Simulation summary

DFT (r2SCAN) predicts that monoclinic Pd3Se2S4 (space group C2/c) has a formation energy of -0.32 eV per atom. r²SCAN+rVV10 gives monoclinic TaAuRb2S4 (space group C2) a formation energy of -1.15 eV per atom. DFT (r2SCAN) gives tetragonal LiBS2 (space group I-42d) a formation energy of -0.92 eV per atom. DFT (r2SCAN) gives Sr2Cr3As2O2 (space group I4/mmm) a formation energy of -1.56 eV per atom. r²SCAN+rVV10 predicts that cubic Ba3SbI3 (space group I4_132) has a formation energy of -1.83 eV per atom. DFT (r2SCAN) gives NaLiO (space group C2/m) a formation energy of -1.58 eV per atom. hybrid DFT (HSE06) gives rhombohedral AuNa3S2 (space group R-3c) a formation energy of -0.99 eV per atom. r²SCAN+rVV10 predicts that monoclinic ThCs2O3 (space group C2/m) has a formation energy of -2.77 eV per atom. DFT (r2SCAN) predicts that monoclinic Ni2PaB2 (space group C2/c) has a formation energy of -0.47 eV per atom. r²SCAN+rVV10 predicts that hexagonal K2Mg2C3O9 (space group P6_3/mmc) has a formation energy of -2.10 eV per atom. DFT (r2SCAN) predicts that Al7O3N5 (space group R3m) has a formation energy of -2.11 eV per atom. DFT (r2SCAN) gives Mg2Cr5S7 (space group P1) a formation energy of -1.06 eV per atom. DFT (PBE) predicts that orthorhombic gersdorffite (NiAsS) has a formation energy of -0.33 eV per atom. DFT (r2SCAN) predicts that hexagonal Au2LaCaGe2 (space group P-6m2) has a formation energy of -0.86 eV per atom. DFT (r2SCAN) gives tetragonal CoBa2Ag2O2Se2 (space group I4/mmm) a formation energy of -1.49 eV per atom. hybrid DFT (HSE06) gives hexagonal CuBaP (space group P6_3/mmc) a formation energy of -0.88 eV per atom. DFT (r2SCAN) predicts that orthorhombic Al3CuRh4 (space group Pmmm) has a formation energy of -0.90 eV per atom. r²SCAN+rVV10 predicts that Li3Mn2BeP3 (space group Imm2) has a formation energy of -0.65 eV per atom. DFT (r2SCAN) predicts that tetragonal Pb2Au2Ba (space group P4/nmm) (spin-restricted) has a formation energy of -0.53 eV per atom. r²SCAN+rVV10 predicts that trigonal TiSe2O6 (space group P-3) has a formation energy of -1.63 eV per atom. DFT (r2SCAN) gives SrCu2Si2 (space group I4/mmm) a formation energy of -0.38 eV per atom. DFT (r2SCAN) predicts that tetragonal Cu2KSe2 (space group I4/mmm) has a formation energy of -0.65 eV per atom. DFT (r2SCAN) predicts that hexagonal Sn3Pt3Ti2 (space group P6_3/mcm) (spin-restricted) has a formation energy of -0.67 eV per atom. DFT (r2SCAN) predicts that tetragonal CoNaSi (space group P4/nmm) has a formation energy of -0.16 eV per atom. optB86b-vdW predicts that rhombohedral ErNaTe2 (space group R-3m) has a formation energy of -1.32 eV per atom. r²SCAN+rVV10 predicts that tetragonal BeNi2Mg4 (space group I4/mmm) has a formation energy of 0.09 eV per atom. HSEsol predicts that tetragonal ZnMgGe2P4 (space group I-4) has a formation energy of -0.30 eV per atom. DFT (r2SCAN) gives CsRuO3 (space group Pbcm) a formation energy of -1.14 eV per atom. DFT (r2SCAN) gives cubic NiGd (space group Pm-3m) a formation energy of -0.24 eV per atom. Experimentally, NiGd (Cmcm) has a formation enthalpy of -60 kJ/mol (by direct synthesis calorimetry). DFT (PBE) gives tetragonal PbCu2La2 (space group P4/mbm) a formation energy of -0.36 eV per atom. DFT (r2SCAN) predicts that hexagonal Eu2O3 has a formation energy of -3.11 eV per atom. Measurements on Eu2O3 (cubic D5_3, Ia-3) find a formation enthalpy of -1662.7 kJ/mol (298.15 K). r²SCAN+U gives LiNi3F12 (space group R3) a formation energy of -1.79 eV per atom.